Simulation summary

compound & space group & case & theory & result & experimental value \\
\hline
Mg$_3$N$_2$ & R-3c & - & mTASK & computed minimum direct band gap 2.794 eV & Mg3N2 (anti-bixbyite, Ia-3): band gap = 2.8 eV \\
CsKLi$_2$Te$_2$ & P4mm & - & DD-RSH-CAM & computed minimum direct band gap 3.537 eV & - \\
orthorhombic MgSiN2 & Pna21 & +2.4% uniaxial strain along [100] & r2SCAN & computed minimum direct band gap 5.044 eV & MgSiN2 (Pna21): smallest direct gap = 6.35 eV (film, optical transmittance) \\
Al$_2$CuLiS$_4$ & I-4 & in the LiCuAl$_2$Se$_4$ lattice & HSE06 & computed minimum direct band gap 3.133 eV & - \\
Ag2ZnSnS4 & I-4 & at 8 GPa & LC-ωPBE & computed minimum direct band gap 6.878 eV & - \\
Ga$_2$GeMgN$_4$ & I-42m & - & GLLB-SC & computed minimum direct band gap 3.687 eV & - \\
FrGaO$_2$ & I-42d & (001) in-plane biaxial strain of -1.2% & HSE12 & computed minimum direct band gap 5.073 eV & - \\
Se & Cmcm & - & HSE06+D3 & computed minimum direct band gap 1.634 eV & Se (P3221): smallest direct gap = 1.95 eV (at an unstated temperature) \\
BiCsF$_6$K$_2$ & R3 & 3 GPa & r2SCAN+D3(BJ) & computed minimum direct band gap 5.319 eV & - \\
CsNa2TlCl4 & P2/m & - & HSE06 & computed minimum direct band gap 4.859 eV; m$_h$* (harmonic average over directions) 1.390 m_e; arithmetic mean of the Voigt and Reuss shear moduli 8.78 GPa; Young's modulus (Voigt–Reuss–Hill average) 22.75 GPa; polycrystalline Poisson's ratio ν (Hill average) 0.296; speed of sound (longitudinal, polycrystalline) 2.889 km/s & - \\
HfS$_2$ & Pnma & - & HSE06 & computed minimum direct band gap 1.313 eV & - \\
AsCdISr & R-3m & in the SrZnAsI lattice & HISS & computed minimum direct band gap 2.347 eV & - \\
Al$_2$GaN$_4$Sc & P-42m & (001) in-plane biaxial strain of +1.5% & r2SCAN+rVV10 & computed minimum direct band gap 3.767 eV & - \\
CdSSe$_5$Zn$_5$ & Cm & - & DD-r2SCANH & computed minimum direct band gap 2.818 eV & - \\
Al$_4$GaPSb$_4$ & R3m & (0001) in-plane biaxial strain of +1% & r2SCAN & computed minimum direct band gap 0.494 eV & - \\
KTlI2 & R3m & +4.5% uniaxial strain along [11-20], other dimensions held & PBEsol & computed minimum direct band gap 2.683 eV & - \\